{"compound": "FeTi2O5", "space_group": "Cmcm", "method": "r2SCAN+U", "Neel temperature [K]": 15, "mean field temperature [K]": 54, "Curie Weiss temperature [K]": -45, "experiment": "Néel temperature = 41.8 K (with Fe and Ti partly mixed on their sites, by muon-spin rotation, on single crystals)"}
{"compound": "orthorhombic FeCl2F", "space_group": "Pnna, No. 52", "method": "r2SCAN+U", "Neel temperature [K]": 92, "mean field temperature [K]": 185, "Curie Weiss temperature [K]": -140, "magnon bandwidth [meV]": 23, "fastest magnon speed [km/s]": 6.6, "slowest magnon speed [km/s]": 2.9}